Simulation summary

formula, symmetry, system, theory, remark, result, experimental value
Ca8Sb5P, I-4, "neutral Sb vacancy (site 2 of 2), 28-atom cell, from the pure elements", PBEsol, -, formation energy 0.8 eV, -
HgCs2F4(001) surface, #139, 21.4 Å slab, LDA, doubtful: it includes the strain energy of another functional's geometry, surface energy 0.2 J/m², -
GaY4AsS2, #10, "neutral gallium-on-sulfur antisite (site 1 of 2), 32-atom simulation cell", r2SCAN, -, mean outward shift of the defect site's first shell of neighbours 0.046 Å; largest shift of a host atom 0.101 Å, -
GaPdSc, #62, -, r2SCAN, -, lattice constant a 6.265 Å; lattice constant b 4.375 Å; lattice constant c 7.542 Å; density 7.104 g/cm³; mean distance to the nearest neighbour 2.628 Å; shortest distance between two atoms 2.534 Å, "a = 6.281, b = 4.358, c = 7.552 Å (X-ray diffraction, on the paper's own axes)"
Y4SiSeS2, #10, "neutral sulfur monovacancy (site 1 of 2), 32-atom simulation cell", r2SCAN, -, mean outward shift of the defect site's first shell of neighbours 0.022 Å; largest shift of a host atom 0.042 Å, -
Zn5Cu6Ge(001) surface, #10, 12.7 Å slab, r2SCAN, -, surface energy 1.2 J/m², -
ordered Si0.5Ge0.25Sn0.25, #40, "phosphorus substitutional on germanium, substitution level 1/8", PBEsol, -, substitution energy 0.3 eV, -
wolframite TaInO4, #13, "nickel substitutional on tantalum, substitution level 1/4", PBEsol, -, net spin moment of the cell 1 μB; largest spin moment on one atom 0.292 μB, -
Sc5TeSe5, #2, "neutral selenium monovacancy (site 2 of 3), 33 atoms per supercell, pure elements as reference", HSE06, doubtful: it includes the strain energy of another functional's geometry, formation energy 4.1 eV, -
IrGe, #62, -, r²SCAN-L, -, density of states within about 0.4 eV of the Fermi level 0.503 states/eV per atom, -
V2IrTe6, C2/m, "(010) surface, 7.9 Å film", HSE06, doubtful: it includes the strain energy of another functional's geometry, surface energy 0.8 J/m², -
TaO2(001) surface, #14, 5.1 Å slab, r²SCAN+rVV10, -, surface energy 1.3 J/m², -
SnGa2MgAs4, #121, "germanium substitutional on gallium, substitution level 1/8", r2SCAN, -, lattice constant a 5.877 Å; lattice constant c 11.74 Å; mean distance from the doped site to its 4 nearest neighbours 2.527 Å; change in volume per atom 0.903 %, -
Al2InTi3(110) surface, #123, 6.1 Å slab, r2SCAN, -, mean distance to the nearest neighbour 2.820 Å; distance between the film's outermost nuclei 4.531 Å; shortest distance between two atoms 2.774 Å, -
Cu2Ge3O8(100) surface, #12, 14.4 Å slab, mBEEF, not the ground state, net magnetic moment 0.2 μB per atom, -
MoNb5C3N3, #156, "neutral carbon-on-nitrogen antisite (site 1 of 3), 48 atoms per supercell, pure elements as reference", HSE06, doubtful: it includes the strain energy of another functional's geometry, formation energy 1.6 eV, -
Cu2AgSbSe4, #121, "neutral antimony-on-selenium antisite, 32 atoms per supercell, pure elements as reference", LDA, doubtful: it includes the strain energy of another functional's geometry, formation energy 0.6 eV, -
MgZrNi2, Fm-3m, "(110) surface, 8.7 Å film", BEEF-vdW, -, surface energy 1.5 J/m², -
Ge3Si2C, I-4m2, "(100) surface, 5.5 Å film, hydrogen-capped", HSE06, -, electron affinity 3.3 eV, -
orthorhombic NbSrO3(100) surface, -, 5.7 Å slab, PBEsol+DMFT, -, largest lasting moment of a d shell in the paramagnet 0.297 μB; largest instantaneous moment of a d shell 1.484 μB; mass enhancement of the quasiparticles 1.356, -
PbSn2Te3, Immm, "(100) surface, 6.7 Å film", HSE06, doubtful, work function 4.4 eV, -
Hf3TiS3Se5, -, "Sb substituting for Se (site 1 of 5) in a sheet, 1 in 15", TM, doubtful, work function 5.5 eV, -
Y5BSe4, I4/m, "neutral B vacancy, 40-atom cell, from the pure elements", HSE06, doubtful: it includes the strain energy of another functional's geometry, formation energy 1.6 eV, -
CuRuCaSi2(100) surface, #119, 8.0 Å slab, r²SCAN+SOC, -, surface energy 1.5 J/m², -
MgLa2Cu2, P4/mbm, "(101) surface, 5.2 Å film", r2SCAN, -, mean distance to the nearest neighbour 2.729 Å; distance between the film's outermost nuclei 4.087 Å; shortest distance between two atoms 2.537 Å, -
YNi4Sn6, I-42m, "(100) surface, 10.1 Å film", HSE06, -, density of states within about 0.2 eV of the Fermi level 0.336 states/eV per atom, -
GaB4P5, #1, -, HSE06, -, lattice constant a 5.771 Å; lattice constant b 8.130 Å; lattice constant c 8.843 Å, -
15R-SiC, -, "zinc substitutional on silicon (site 3 of 5), substitution level 1/35", r2SCAN, -, substitution energy 4.7 eV, -
Nb6Mo5Pt, Immm, "(001) surface, 13.5 Å film", HSE12, -, density of states within about 0.2 eV of the Fermi level 0.499 states/eV per atom, -
Lu2ZrO5, Cmcm, -, SevenNet-l3i5 (machine-learned potential), -, volume 15 Å³ per atom, -
Co7Rh3, #38, -, GAM, -, net magnetic moment 1.5 μB per atom, -
Ni3N, #182, "cobalt substitutional on nickel, substitution level 1/18", LDA, -, density of states within about 0.4 eV of the Fermi level 0.796 states/eV per atom, -